{"formula": "Pt3Sn2", "sg": "Cmcm", "case": "neutral hydrogen at an interstitial site (H_i), 30-site supercell", "xc": "rMS-RPBEl", "density of states within about 0.4 eV of the Fermi level [states/eV per atom]": 0.368}
{"formula": "BLaNi3Pd", "sg": "P6/mmm", "xc": "HSE12", "density of states within about 0.4 eV of the Fermi level [states/eV per atom]": 0.306}
{"formula": "In2Ti5", "sg": "C2/m", "case": "neutral hydrogen at an interstitial site (H_i), 28-site supercell", "xc": "DFT-PBEsol", "density of states within about 0.4 eV of the Fermi level [states/eV per atom]": 1.086}
{"formula": "L12 Ni3Sn", "case": "chromium substituting for tin (Cr_Sn), 1 of 8 replaced", "xc": "DFT-HSE06", "remark": "doubtful: the cells may be in different spin or electronic states, so their differences needn't come from the stated change", "density of states within about 0.4 eV of the Fermi level [states/eV per atom]": 0.332, "spin polarisation near the Fermi level [%]": 10.20, "net spin moment of the cell [μB]": 10.97}
{"formula": "AlB2-type scandium diboride", "case": "carbon substituting for boron (C_B), 1 of 16 replaced", "xc": "AM05", "density of states within about 0.4 eV of the Fermi level [states/eV per atom]": 0.299}
{"formula": "NiCo2S4", "sg": "I41/amd", "case": "In substituting for Ni, 1 in 4", "xc": "DFT-r2SCAN", "density of states within about 0.4 eV of the Fermi level [states/eV per atom]": 0.499}
{"formula": "RuSn3Sr", "sg": "I4mm", "case": "gallium substituting for tin (Ga_Sn) (6-fold site), 1 of 15 replaced", "xc": "DFT-PBEsol", "remark": "doubtful: the cells may differ in a second way, such as a distortion that only some of them made, so their differences needn't come from the stated change", "density of states within about 0.4 eV of the Fermi level [states/eV per atom]": 0.592}
{"formula": "BaRhPtIn2", "sg": "P4/nmm", "case": "neutral Ba vacancy, 30-atom cell", "xc": "DFT-HSE06", "density of states within about 0.4 eV of the Fermi level [states/eV per atom]": 0.389}
{"formula": "CoLa6Rh", "sg": "R-3", "xc": "DFT-PBEsol", "density of states within about 0.4 eV of the Fermi level [states/eV per atom]": 1.194}
{"formula": "Al5As3BN3", "sg": "P3m1", "case": "tellurium substituting for arsenic (Te_As) (site 3 of 3), 1 of 12 replaced", "xc": "optB88-vdW", "density of states within about 0.4 eV of the Fermi level [states/eV per atom]": 0.127}
{"formula": "In3Ni2", "sg": "P-3m1", "case": "yttrium substituting for indium (Y_In) (6-fold site), 11.1% Y substitution", "xc": "DFT-r2SCAN", "density of states within about 0.4 eV of the Fermi level [states/eV per atom]": 0.352}
{"formula": "La3ScY12", "sg": "P4/mmm", "case": "neutral vacancy on the lanthanum sublattice (V_La) (site 2 of 2), 32-site supercell", "xc": "DFT-r2SCAN", "density of states within about 0.4 eV of the Fermi level [states/eV per atom]": 1.616}
{"formula": "Hf3Te2", "sg": "I4/mmm", "xc": "DFT (LDA)", "density of states within about 0.4 eV of the Fermi level [states/eV per atom]": 0.640}
{"formula": "BCrZr", "sg": "P4/nmm", "case": "neutral vacancy on the chromium sublattice (V_Cr), 24-site supercell", "xc": "OFR2", "density of states within about 0.4 eV of the Fermi level [states/eV per atom]": 0.778}
{"formula": "L12 AuCu3", "sg": "Pm-3m", "case": "silver substituting for copper (Ag_Cu), 1 of 24 replaced", "xc": "r²SCAN+rVV10", "density of states within about 0.4 eV of the Fermi level [states/eV per atom]": 0.282}
{"formula": "Y2BiO2", "sg": "I4/mmm", "case": "C substituting for O, 1 in 10", "xc": "DFT-PBEsol", "density of states within about 0.4 eV of the Fermi level [states/eV per atom]": 0.311}
{"formula": "In6GaTe4Se3", "sg": "Cm", "case": "neutral Se-on-Te antisite (site 2 of 4), 42-atom cell", "xc": "DFT-HSE06", "density of states within about 0.4 eV of the Fermi level [states/eV per atom]": 0.325}
{"formula": "B2Nb3", "sg": "P4/mbm", "xc": "DFT-r2SCAN", "density of states within about 0.4 eV of the Fermi level [states/eV per atom]": 0.288}
{"formula": "MoS3SeTa", "sg": "Cm", "xc": "r²SCAN+D3(BJ)", "density of states within about 0.4 eV of the Fermi level [states/eV per atom]": 0.360}
{"formula": "TaNb6Pd", "sg": "I4/mmm", "case": "neutral Nb-on-Pd antisite, 32-atom cell", "xc": "BEEF-vdW", "density of states within about 0.4 eV of the Fermi level [states/eV per atom]": 1.010}
{"formula": "HfSeTe", "sg": "Cm", "xc": "r²SCAN+D3(BJ)", "density of states within about 0.4 eV of the Fermi level [states/eV per atom]": 0.141}
{"formula": "Ga3Hf3Sb3Ti7", "sg": "P-62m", "case": "arsenic substituting for antimony (As_Sb), 1 of 6 replaced", "xc": "DFT-r2SCAN", "density of states within about 0.4 eV of the Fermi level [states/eV per atom]": 0.672}
{"formula": "Hf4N5Nb", "sg": "I4/m", "xc": "HSE12", "density of states within about 0.4 eV of the Fermi level [states/eV per atom]": 0.192}
{"formula": "MgY2N", "sg": "P63/mmc", "case": "Co substituting for Mg, 1 in 8", "xc": "DFT-PBEsol", "density of states within about 0.4 eV of the Fermi level [states/eV per atom]": 0.850, "spin polarisation near the Fermi level [%]": -4.79, "net spin moment of the cell [μB]": 0.695, "largest spin moment on one atom [μB]": 1.154}
{"formula": "cubic perovskite strontium ferrate(IV)", "sg": "Pm-3m", "case": "neutral vacancy on the oxygen sublattice (V_O), 35-site supercell", "xc": "DFT-PBEsol", "density of states within about 0.4 eV of the Fermi level [states/eV per atom]": 0.291, "spin polarisation near the Fermi level [%]": -39.18, "net spin moment of the cell [μB]": 23.72, "largest spin moment on one atom [μB]": 2.798}
{"formula": "3R-La2Ni7", "measured": "La2Ni7 (hexagonal Ce2Ni7 type, P63/mmc): ordered moment = 0.08 μB (powder, for Ni, magnetization curves)", "xc": "DFT-PBEsol", "density of states within about 0.4 eV of the Fermi level [states/eV per atom]": 0.966, "spin polarisation near the Fermi level [%]": -15.03, "largest spin moment on one atom [μB]": 0.278}
{"formula": "Ba2O6ScTi", "sg": "Fm-3m", "xc": "DFT-HSE06", "density of states within about 0.4 eV of the Fermi level [states/eV per atom]": 0.304, "spin polarisation near the Fermi level [%]": -94.54, "shear modulus (Hill average) [GPa]": 70.63, "Young's modulus (Hill average) [GPa]": 183.5, "elastic constant C11 [GPa]": 230.8, "elastic constant C12 [GPa]": 113.1}
{"formula": "AlGeScSe", "sg": "I-4m2", "xc": "DFT-r2SCAN", "density of states within about 0.4 eV of the Fermi level [states/eV per atom]": 0.314, "energy of mixing from Sc2GeSe and Al2GeSe in the P4/mmm structure [meV/atom]": 87.13}
{"formula": "Ba2Au4ZnGe3", "sg": "P-4m2", "xc": "optB88-vdW", "density of states within about 0.4 eV of the Fermi level [states/eV per atom]": 0.425}
{"formula": "MnPt3Si4Sr2", "sg": "C222", "case": "palladium substituting for platinum (Pd_Pt) (4-fold site), 1 of 9 replaced", "xc": "DFT-HSE06", "density of states within about 0.4 eV of the Fermi level [states/eV per atom]": 0.347, "spin polarisation near the Fermi level [%]": 5.54, "net spin moment of the cell [μB]": 11.49, "largest spin moment on one atom [μB]": 4.159}
{"formula": "AgNiS4", "sg": "P2/c", "case": "neutral vacancy on the silver sublattice (V_Ag), 24-site supercell", "xc": "DFT (LDA)", "density of states within about 0.4 eV of the Fermi level [states/eV per atom]": 0.577}
{"formula": "MoSi10Ta2W2", "sg": "Fmm2", "case": "tin substituting for tantalum (Sn_Ta) (site 1 of 2), 1 of 6 replaced", "xc": "DFT-HSE06", "density of states within about 0.4 eV of the Fermi level [states/eV per atom]": 0.138}